orthorhombic SmF3: calculated and measured properties

Density: calculated: r²SCAN 6.71 g/cm³ | expt.: 6.643 g/cm³ (orthorhombic YF3 type, X-ray density, X-ray diffraction)
Volume: calculated: r²SCAN 12.77 Å³/atom | expt.: 13.00 Å³/atom (diffraction)
Formation energy: calculated: r²SCAN -4.492 eV/atom | expt.: -1669 kJ/mol, or -4.325 eV/atom (formation enthalpy, 298.15 K, calorimetry)